Calculated properties

formula & symmetry & case & theory & mean atomic volume [Å³ per atom] & lab value \\
\hline
LaTlS$_2$ & R3m, rhombohedral & - & GGA-PBEsol & 28 & - \\
zinc blende Sn$_{0.5}$Ge$_{0.5}$ & - & (110) biaxial strain, ε = -2.25% & r²SCAN & 28 & - \\
Al$_2$GaInSb$_4$ & P$\bar{4}$m2 & pressurized to 3 GPa & r²SCAN & 29 & - \\
TaPt2Cu & I4/mmm & - & HSE & 15 & - \\
Ga2At3 & I41/amd & +0.75% biaxial strain in the (110) plane & SCAN+rVV10 & 36 & - \\
LaZrCu2Ga2 & P-6m2 & - & BEEF-vdW & 20 & - \\
CsLiSe & P4$_2$/mmc, tetragonal & - & mBEEF & 39 & - \\
Ga$_3$Te$_2$ & C2/m, monoclinic & - & MACE-MPA-0 (machine-learned potential) & 26 & - \\
MgTi$_2$Au$_3$ & P4/mmm, tetragonal & - & HSE & 17 & - \\
BCl$_3$ (boron trichloride) & P6$_3$/m, hexagonal & at 1 GPa & HSE06+D3 & 25 & BCl3 (P63/m) at ambient pressure: volume = 26.21 Å³/atom (diffraction) \\
NiLi & Pm$\bar{3}$m, cubic & - & r²SCAN & 11 & - \\
Si3C & P3m1 & at 5 GPa & GFN1-xTB (tight binding) & 16 & - \\
SrCu$_2$GeS$_3$Se & P1, triclinic & - & PET-OMat-S+D3(BJ) (machine-learned potential) & 21 & - \\
Pt$_5$Rh & P$\bar{6}$2m, hexagonal & - & SCAN+rVV10 & 15 & - \\
Ga5P2As2Sb & R3m & - & r2SCAN+SOC & 23 & - \\
PtSSe & P3m1, trigonal & at 2 GPa & rev-vdW-DF2 & 19 & - \\